Calculated properties

CuTa (space group Cmme), keeping the TaAu lattice; LDA; mean density of states in a window of roughly ±0.2 eV centred on EF: 0.853 states/eV per atom; Fermi-surface average of vF: 4.090 10⁵ m/s
Br3Rb2Tl (space group Immm); PBEsol; lowest zone-center optical phonon frequency (negative if imaginary): 28.16 cm-1; average high-frequency dielectric constant: 3.280; long-wavelength refractive index n∞ averaged over polarisation directions: 1.811
cadmium chloride (CdCl2) (space group R-3m); rev-vdW-DF2; cell parameter a: 3.855 angstrom; calculated density: 4.076 g/cm^3; ⟨dNN⟩: 2.656 angstrom; vs measured: a = 3.846, c = 17.479 Å, density 4.05 g/cm³ (298 K)
Al4BaO7 (space group C2/c); r2SCAN; formation energy per atom: -3.37 eV atom⁻¹
Pu3Sn (space group P4mm); MACE-MPA-0 (machine-learned potential) (remark: doubtful); volume: 25.9 Å³/atom
Pt2NiPdS8 (space group P-1); PBEsol+DMFT; maximum dynamically screened moment of a d shell in the paramagnetic state: 0.101 μ_B; maximum equal-time d-shell moment: 1.020 μ_B; mass enhancement factor: 1.069
Mo3GaC2 (space group P63/mmc); vdW-DF2 (remark: doubtful: it includes the strain energy of another functional's geometry); formation energy per atom: 0.09 eV atom⁻¹
RhCo3Ag3Pt (space group P-4m2); MACE-MPA-0 (machine-learned potential); isotropic shear modulus μ (Hill approximation): 40.46 GPa; VRH Young's modulus: 111.1 GPa; C11: 163.7 GPa; C12: 143.7 GPa; C13: 124.2 GPa; C33: 196.4 GPa
1T-tantalum disulfide, -1% axial strain in the [11-20] direction; r2SCAN+D3(BJ); cell parameter a: 3.362 angstrom; unit cell dimension c: 5.925 angstrom; calculated density: 7.062 g/cm^3; ⟨dNN⟩: 2.461 angstrom; distance from tantalum to the closest atom in its first coordination shell: 2.461 angstrom; maximum first-shell Ta–neighbour separation r_max: 2.466 angstrom; vs measured: unstrained TaS2 (1T, P-3m1): a = 3.346, c = 5.859 Å; unstrained TaS2 (1s, P-3m1): density 7.16 g/cm³ (x-ray)
MnFeGe2 (space group P4/mmm), -1.5% biaxial strain in the (100) plane; r2SCAN (remark: doubtful: this method may have relaxed the cell to another structure than the given one); magnetic moment per atom: 1.50 μB/atom
Ag2Ba2SSe4Zr (space group Cm); MS0; volume: 26.4 Å³/atom
21H-silicon carbide (space group P3m1); PBEsol; CBM effective mass: 0.48 mₑ; vs measured: SiC (α, P63mc): electron mass 0.6 m_e (averaged effective mass)